DFT results

crystal & space group & system & theory & calculated E_gap [eV] & experiment \\
\hline
ordered GaTe0.25Se0.75 & P3m1 & +0.5% biaxial strain in the (0001) plane & HSE06@PBE & 0.97 & - \\
GaAlO3 (gallium aluminum oxide) & R-3 & - & PBE0@PBE & 6.20 & GaAlO3 (alloy, R-3c): band gap = 6.45 eV (film, XPS energy-loss onset) \\